Calculations on Heusler LiIrGa2 with DFT-PBEsol yield a D(E) averaged from about 0.2 eV below to about 0.2 eV above EF of 0.386 states/eV per atom and a Fermi velocity averaged over the Fermi surface of 8.172 10⁵ m/s. Calculations on the (11-20) surface of 2H-CuInO2 (P63/mmc) (5.0 Å film) with LDA+U yield a calculated min. direct gap of 0.399 eV. When bulk C (diamond, Fd-3m) is measured, the smallest direct gap is 7.3 eV. Calculations on the (111) surface plane of diamond (C) (10.3 Å thick hydrogen-passivated film) with PBE0@PBE yield a calculated min. direct gap of 4.077 eV. Calculations on a neutral nitrogen interstitial in Ni2B (No. 140) (24-atom simulation cell) with DFT-PBE yield a D(E) averaged from about 0.4 eV below to about 0.4 eV above EF of 0.544 states/eV per atom. With DFT-PBE, we obtain for W substituting for Zr in Hf2ZrC3 (P-3m1) (1 in 4) a D(E) averaged from about 0.4 eV below to about 0.4 eV above EF of 0.200 states/eV per atom. With DFT-PBEsol, we obtain for the neutral tungsten vacancy in WIrO4 (No. 109) (24-atom supercell, referenced to the pure elements) (remark: doubtful: it includes the strain energy of another functional's geometry) a formation enthalpy of 3.35 eV. In the lab, LiSi2N3 (Cmc21) shows an optical gap of 6.4 eV (the energy of exciton creation, at an unstated temperature, by diffuse reflectance). Calculations on LiSi2N3 (No. 36) with HSE06@PBE yield a calculated bandgap energy of 6.55 eV. Calculations on W2MoTaN4 (No. 156) with DFT (r2SCAN) (remark: doubtful: it includes the strain energy of another functional's geometry) yield an E_form of -0.60 eV atom⁻¹. Calculations on a (001)-oriented SiGe surface (No. 15) (11.1 Å thick hydrogen-passivated film) with DFT-PBEsol yield a conduction band minimum below the vacuum level of 3.74 eV. With PBEsol+U, we obtain for Ca2CrWO8 (I-4m2) an arithmetic mean of the Voigt and Reuss shear moduli of 28.92 GPa, a polycrystalline Young's modulus (Hill) of 77.18 GPa, a highest phonon frequency at q = 0 for the cell used in the calculation of 967.1 cm-1 and a mixing enthalpy with respect to I41/amd CaCrO4 and I41/amd CaWO4 of 0.983 meV/atom. With DFT (r2SCAN), we obtain for SnSi3 (No. 12) a theoretical density of 3.620 g/cm³, an average distance from each atom to its closest neighbor of 2.411 Å, a lattice parameter a of 8.069 Å, a unit-cell parameter b of 8.103 Å, a length of lattice vector c of 6.955 Å and a cell angle beta (conventional cell) of 125.0 deg. With HSE06@PBE, we obtain for the neutral tellurium vacancy (site 1 of 3) in Cd8SSeTe6 (No. 25) (32-atom simulation cell) a calculated largest eigenvalue gap in the neighborhood of the Fermi level of 1.174 eV and a calculated energy gap between occupied and unoccupied states of 1.174 eV.